Compound & Symmetry & Case & Method & Remark & Calculated band-gap energy [eV] & measured \\
\hline
In1 La1 S1 Te1 & R3m & - & LDA & - & 0.81 & - \\
In2SbAsSeTe5 & Pm & - & r2SCAN+D3(BJ) & - & 0.00 & - \\
Ag1 Cr2 Cu1 S8 Ti2 & Imm2 & +3% strain along the [100] axis, no transverse cell relaxation & HSE06 & - & 0.65 & - \\
Cu1 S2 Zn1 & P-6m2 & - & LDA & - & 0.00 & - \\
ordered Sn0.375Si0.125Ge0.5 & P-43m & +0.8% biaxial strain parallel to (001) & r2SCAN & - & 0.00 & - \\
Cr1 Mo1 N2 & R-3m & - & PBE & not the ground state & 0.00 & - \\
rutile-type zirconium oxide & - & +1% biaxial strain parallel to (001) & HSE06@PBE & - & 5.57 & unstrained ZrO2 (phase not stated): band gap = 5.8 eV \\
ordered MoS1.5Se0.25Te0.25 & Pm & at p = 2 GPa & PBE+D3(BJ) & - & 0.39 & - \\
In1 Li2 Pb1 & P4/mmm & - & PBE+D3 & - & 0.00 & - \\
Zr3Si3N8 & P-6 & - & vdW-DF2 & - & 2.19 & - \\
CoPdCu & P-3m1 & - & PBEsol & - & 0.00 & - \\
BaCaSn2O6 & P4/mmm & - & revPBE & - & 0.95 & - \\
Ga1 O3 Sc1 & P63/mmc & +2.4% equibiaxial strain in (11-20), other strain components zero & r2SCAN & - & 3.19 & - \\
Al2 As1 Bi1 & P3m1 & lattice parameters set to Al2AsSb values & HSEsol & - & 0.26 & - \\
BaBiO2Br & I4mm & +2% uniaxial strain along [110] & HSE06@PBE & - & 2.84 & - \\
C4 Nb2 Ta1 Ti1 & P2/m & -1.2% biaxial strain parallel to (100) & PBE & - & 0.00 & - \\
ordered In0.4Ga0.2Al0.4P & Cm & - & HSE06@PBE & - & 2.24 & - \\
indium oxide fluoride & Fddd & - & PBEsol & - & 1.28 & - \\
Mg1 Se2 Sn1 & P4/mmm & - & LDA & - & 0.00 & - \\
CdZnS2 & P-6m2 & - & HSE06@PBE & - & 0.99 & - \\
SiCl3 & C2/m & +4.5% shear strain between [010] and [100] & HSE06@PBE & - & 6.10 & - \\
cubic perovskite lead metastannate & - & - & PBE+U & - & 0.99 & PbSnO3 (Fd-3m): band gap = 2.8 eV (powder, UV-vis diffuse reflectance) \\
lead nickel tungstate & Fm-3m & +2% strain along the [001] axis, no transverse cell relaxation & HSE06 & - & 3.52 & - \\
Bi1 Lu1 O6 Sc2 & P4/mmm & - & PBE & - & 1.28 & - \\